1. C14H12N2S4 (P-1): r²SCAN+D3(BJ) (remark: doubtful) CBM effective mass 2.04 m0
2. orthorhombic CrB, sheared by +4.5% between the [001] and [100] axes: HSE06 theoretical energy gap 0.00 eV [measured: unstrained CrB (orthorhombic, Bf type, Cmcm): band gap = 0 eV (metallic, no gap)]
3. PtCo3V2 (C2): PBEsol formation energy from the elements -0.22 eV per atom
4. Al6Ga2Mn (P-6): HSE06 electronic density of states near the Fermi level (within about 0.4 eV) 0.204 states/eV per atom
5. AgSbS2 (I41/amd): LDA formation energy from the elements -0.23 eV per atom [measured: AgSbS2 (phase not stated): formation enthalpy = -103 kJ/mol (298 K, EMF)]
6. L12 PtFe3 (Pm-3m), -0.5% equibiaxial strain in (111): PBEsol+DMFT largest lasting magnetic moment of any d shell in the paramagnetic regime 2.291 μ_B, maximum equal-time d-shell moment 2.649 μ_B
7. Sn4AgAuPd2 (P-3m1): MACE-MPA-0 (machine-learned potential) bulk modulus K 73 GPa
8. Ga4CdP4S (R3m), -0.75% equibiaxial strain in (10-10): HSE06 lattice parameter c 48.12 angstrom, ρ_calc 4.335 g/cc, average nearest-neighbor distance 2.361 angstrom, minimum first-shell coordination distance d_min of Ga 2.289 angstrom, maximum distance from Ga to its first-shell neighbors 2.372 angstrom, ε_⊥ (normal to the (10-10) plane) 0.465 %
9. PbSrSCl2 (P2/m): PBEsol theoretical energy gap 2.23 eV
10. Co3NiSi8 (Cmmm): SevenNet-0 (machine-learned potential) atomic volume 13.0 Å^3/atom
11. TaGaBa2O6 (Fm-3m): r2SCAN (remark: doubtful) hole effective mass m_h* harmonically averaged over directions 1.298 m0
12. NiCo5NbTi (Pmm2), at the lattice parameters of TiNbCo5Al: r2SCAN (remark: doubtful) theoretical energy gap 0.00 eV
13. NiPt2Co3 (P3m1): SevenNet-l3i5 (machine-learned potential) lowest zone-center optical phonon frequency (negative if imaginary) 43.84 cm⁻¹
14. hcp Rh (P63/mmc): GFN1-xTB (tight binding) atomic volume 14.4 Å^3/atom [measured: Rh (Fm-3m): volume = 13.75 Å³/atom (diffraction)]
15. AuAgK2Te2 (P-6m2): WC formation energy from the elements -0.60 eV per atom
16. Sb2O2Se (Immm): MS2 theoretical energy gap 0.00 eV